Computed values

CoPdNi in P3m1, biaxial ε$_{∥}$ = +1.5%, (11$\bar{2}$0) plane by GGA-PBEsol => net magnetic moment μ 0.91 μB/atom
TiCl$_{2}$ in Fm$\bar{3}$m by r²SCAN => net magnetic moment μ 0.67 μB/atom
MnFe$_{2}$CoNi$_{8}$ in C2/m, under uniaxial strain of +2% in the [100] direction by GGA-PBEsol => net magnetic moment μ 1.30 μB/atom
Fe$_{2}$NiF$_{6}$ in P4$_{2}$/mnm by PBE+U => net magnetic moment μ 0.00 μB/atom
Mn$_{2}$ZnAl in P4/mmm, applied [110]–[001] shear of +1.5% by GGA-PBE => net magnetic moment μ 1.26 μB/atom
Rb2Co3CrF12 in C2/m by r²SCAN => net magnetic moment μ 0.01 μB/atom
VHfS2Se2, sheet, +1% uniaxial strain along a shortest lattice vector by GGA-PBE => net magnetic moment μ 0.18 μB/atom
MnMoGa$_{2}$ in P2$_{1}$/m by GGA-PBE => net magnetic moment μ 0.59 μB/atom
TiV$_{3}$O$_{8}$ in P2/m, under an applied pressure of 5 GPa by GGA-PBEsol => net magnetic moment μ 0.25 μB/atom
NiClI in R3m, at 2 GPa by r²SCAN => net magnetic moment μ 0.67 μB/atom
Ni3Co3Al2 in P-6m2, on the lattice of Ir3Co3Al2 by vdW-DF2 => net magnetic moment μ 0.62 μB/atom
Na$_{3}$Sr$_{2}$VO$_{6}$ in Fddd by PBE+U => net magnetic moment μ 0.00 μB/atom
MnPd in Pm$\bar{3}$m, in the MnHg lattice by PW91 => net magnetic moment μ 0.00 μB/atom
KMnHfF$_{7}$ in Cmcm by r²SCAN => net magnetic moment μ 0.50 μB/atom
NbFeCoSi in F$\bar{4}$3m, under uniaxial strain of -1.5% in the [110] direction by GGA-PBEsol => net magnetic moment μ 0.49 μB/atom
La$_{2}$FeSnS$_{6}$ in Fm$\bar{3}$m by GGA-PBEsol => net magnetic moment μ 0.17 μB/atom
Mn2TaNbO7 in Cmc21 by r²SCAN => net magnetic moment μ 0.00 μB/atom
orthorhombic LaVO$_{3}$, biaxial ε$_{∥}$ = -1%, (001) plane by GGA-PBEsol => net magnetic moment μ 0.40 μB/atom
GdRu$_{2}$Ge$_{2}$ in I4/mmm, biaxial ε$_{∥}$ = -0.5%, (001) plane by GGA-PBEsol => net magnetic moment μ 1.41 μB/atom; vs experiment: unstrained GdRu2Ge2 (I4/mmm): saturation moment per atom 1.4 μB (in a saturating field, 2 K, vibrating-sample magnetometry)
RhCu in P-6m2 by GGA-PBEsol (remark: doubtful) => net magnetic moment μ 0.22 μB/atom
Be$_{6}$GdAu$_{3}$Al in R$\bar{3}$c by PBE+U => net magnetic moment μ 0.66 μB/atom
LiLa$_{2}$FeO$_{6}$ in R$\bar{3}$, +2.4% equibiaxial strain in (0001), other strain components zero by HSE => net magnetic moment μ 0.30 μB/atom
Ca3FeN3 in P63/m, +1% biaxial strain in the (0001) plane by r²SCAN => net magnetic moment μ 0.00 μB/atom
TiIrCoNi in Pmmm by DFT-LDA => net magnetic moment μ 0.06 μB/atom
La$_{4}$Ni$_{3}$O$_{10}$ in I4/mmm by GGA-PBEsol (remark: doubtful) => net magnetic moment μ 0.03 μB/atom
RuCoNiAl3 in P4mm, on the lattice of RuIrNiAl3 by DFT-LDA => net magnetic moment μ 0.00 μB/atom
Fe$_{7}$CoPdNi$_{5}$ in P4mm, biaxial ε$_{∥}$ = -1.5%, (001) plane by WC => net magnetic moment μ 1.58 μB/atom
Pb2NiWO6 in Fm-3m, +1% uniaxial strain along [001] by GGA-PBEsol => net magnetic moment μ 0.20 μB/atom
MgNiCr4O8 in F-43m by GGA-PBE (remark: doubtful) => net magnetic moment μ 0.71 μB/atom
Mg$_{4}$Co$_{6}$O$_{13}$ in Fmm2 by PBE+U => net magnetic moment μ 0.00 μB/atom
Mn2NCl in R-3m by HSEsol (remark: not the ground state) => net magnetic moment μ 2.29 μB/atom
MnFe2 in Fmmm by GGA-PBE => net magnetic moment μ 1.71 μB/atom